{"compound": "PbPS3", "system": "2D form", "method": "DFT-LDA", "remark": "doubtful: it includes the strain energy of another functional's geometry", "formation energy [eV/atom]": -0.44}
{"compound": "Ge2CO2", "system": "2D form", "method": "GGA-PBEsol", "VBM depth below vacuum [eV]": 7.54}
{"compound": "tetragonal ZrS", "space_group": "P4/nmm, No. 129", "system": "-0.75% biaxial strain in the (001) plane", "method": "DFT-LDA", "cell volume per atom [A^3/atom]": 16.8, "lab value": "unstrained ZrS (P4/nmm): volume 19.88 Å³/atom (diffraction)"}
{"compound": "orthorhombic Rb2SnO2", "space_group": "P2_12_12_1, No. 19", "system": "-1.5% biaxial strain in the (001) plane", "method": "GGA-PBE", "cell parameter a [Å]": 5.807, "lattice parameter b [Å]": 7.533, "lattice parameter c [Å]": 11.53, "density [g cm⁻³]": 4.235, "mean nearest-neighbor separation [Å]": 2.371, "shortest Sn–neighbor distance in the first coordination shell [Å]": 2.028, "lab value": "Rb2SnO2 (P212121): a = 5.761, b = 7.493, c = 11.167 Å (diffraction, on the paper's own axes)"}